Computed values

With DFT (PBEsol), we obtain for the (101) surface plane of BaCo2N2 (space group I4/mcm, No. 140) (film 10.0 angstroms in thickness) a γ_surf of 1.2 J m-2. With HSEsol, we obtain for the (11-20) surface plane of LaHfSbO6 (space group P312, No. 149) (film 10.8 angstroms in thickness) a calculated energy band gap of 4.4 eV. With DFT (PBEsol), we obtain for MnCo3Ga4 (space group P4/mmm, No. 123) a v_t (polycrystal) of 2.971 km/s and a Debye temperature (elastic) of 434.6 K. When Ba2SiTe4 (P21/m) is measured, the density is 5.22 g/cm³ (monoclinic). With r2SCAN meta-GGA, we obtain for Ba2SiTe4 (space group P21/m, No. 11) a unit-cell parameter a of 7.605 Å, a length of lattice vector b of 7.677 Å, a c of 9.672 Å, a volumetric mass density of 5.044 g/cc, an average nearest-neighbor distance of 2.793 Å and a β angle of the conventional unit cell of 108.5 °. Experimentally, undoped TiS3 (P21/m) has a band gap of 1.07 eV (optical absorption). Calculations on Ca at the Ti position (CaTi) in titanium trisulphide (TiS3) (space group P21/m, No. 11) (1/8 substitution) with HSE06 hybrid DFT yield a calculated maximum bandgap in the neighbourhood of the Fermi energy of 0.663 eV and a calculated gap between the highest occupied and lowest unoccupied levels of 0.663 eV. With PET-MAD-S 1.6 (machine-learned potential), we obtain for I at the Cl position (ICl) (next to 5 Ag and 1 Na) in NaAg2Cl3 (space group I4/mmm, No. 139) (1/15 substitution) a substitutional energy of 0.7 eV. With HSE06 hybrid DFT, we obtain for I at the Te position (ITe) (next to 6 Pb) in Pb3SnSe2Te2 (space group R3m, No. 160) (1/8 substitution) a calculated maximum bandgap in the neighbourhood of the Fermi energy of 0.575 eV and a calculated gap between the highest occupied and lowest unoccupied levels of 0.000 eV. Calculations on the (101) surface plane of CaLaCo4Ge4 (space group P4/mmm, No. 123) (film 3.7 angstroms in thickness) with r2SCAN+rVV10 yield a calculated energy band gap of 0.0 eV. With DFT-LDA, we obtain for the (010) surface of In2AlN2P (space group Imm2) (10.0 Å film) a work function of 4.1 eV. With optB86b-vdW, we obtain for a neutral P vacancy (VP) (site 2 of 6) in GaAl6P6As (space group R3m, No. 160) (supercell size: 42 atoms, reference: pure elements) (remark: doubtful: it includes the strain energy of another functional's geometry) a formation energy of 3.5 eV. Calculations on Li at the Ni position (LiNi) (site 2 of 3) in Mn2IrNi3Ga2 (space group P-4m2, No. 115) (1/12 substitution) with DFT (PBEsol) yield a unit-cell parameter a of 3.864 Å, a c of 6.544 Å, an average bond length at the dopant site (12 nearest neighbors) of 2.593 Å and a per-atom volume change ΔV/V_0 of 0.433 %. With r2SCAN meta-GGA, we obtain for Ba substituting for Sr in CrB-type SrGe (space group Cmcm) (1 in 16) an electronic DOS in a window of about ±0.4 eV centered on the Fermi energy of 0.333 states/eV per atom.